Calculated properties

crystal & symmetry & method & ΔEf [eV atom⁻¹] & measured \\
\hline
OsCoNb & Imma & DFT (r2SCAN) & -0.1 & - \\
Ge₂S₃F₂ & C222₁ & r2SCAN+rVV10 & -1.1 & - \\
LuIrO4 & Pnnm & DFT (r2SCAN) & -2.1 & - \\
InCuBi₂O₆ & P1 & r2SCAN+rVV10 & -1.3 & - \\
NiSe2 & P-3m1 & r2SCAN+rVV10 & -0.3 & NiSe2 (Pa-3): formation enthalpy -108.9 kJ/mol (298 K, quoted from Gmelin's Handbook of Inorganic Chemistry) \\
AlHg₃CuO₅ & P2₁ & DFT (r2SCAN) & -1.1 & - \\
LaMn3Au2 & P6/mmm & DFT (r2SCAN) & -0.4 & - \\
Zr5Os2B8 & Immm & DFT (r2SCAN) & -0.8 & - \\